compound & symmetry & system & method & remark & V/N [A^3/atom] & experiment \\
\hline
rhombohedral Zn$_4$Hg$_3$Se$_3$Te$_4$ & R3m, rhombohedral & - & DFT-r2SCAN & - & 29 & - \\
BaSrPb & P4/nmm & - & HISS & - & 44 & - \\
trigonal Hg$_2$Be$_4$SeTe$_5$ & P3m1, trigonal & - & BEEF-vdW & - & 26 & - \\
cubic LaNi$_4$Ag & F$\bar{4}$3m, cubic & - & OFR2 & - & 14 & - \\
orthorhombic BaCa$_3$S$_4$ & Cmmm, orthorhombic & - & DFT-PBEsol & - & 25 & - \\
AuC2N3 & Cmcm & - & PET-MAD-S 1.6+D3(BJ) (machine-learned potential) & - & 14 & - \\
tetragonal Fe$_2$AgMg$_3$ & P4/mmm, tetragonal & - & EAM (force field) & - & 18 & - \\
K2PdHg2Cl8 & C2/m & - & DFT-r2SCAN & - & 27 & - \\
Mo4Te5S3 & Cm & - & r2SCAN+rVV10 & - & 23 & - \\
orthorhombic Sc$_2$MnS & Cmcm, orthorhombic & - & PET-OMat-S (machine-learned potential) & doubtful: it relaxed to a cell whose proportions differ from the given one's by over 8% & 18 & - \\
tetragonal NbAs & I4$_1$md, tetragonal & - & SevenNet-l3i5 (machine-learned potential) & - & 18 & volume 17.39 Å³/atom (diffraction) \\
tetragonal Ag$_8$Sn & I4/mmm, tetragonal & - & GFN1-xTB (tight binding) & - & 18 & - \\
Mg6BiSbN & F-43m & +3% biaxial strain in the (001) plane & PET-OMat-S (machine-learned potential) & - & 21 & - \\
tetragonal Al$_2$GeO$_2$ & I4/mmm, tetragonal & - & DFT-r2SCAN & - & 13 & - \\
rhombohedral RbAuF$_6$ & R$\bar{3}$, rhombohedral & - & SevenNet-0 (machine-learned potential) & - & 18 & - \\
K2ZrTaO6 & Fm-3m & +1.5% biaxial strain in the (001) plane & DFT-r2SCAN & - & 14 & - \\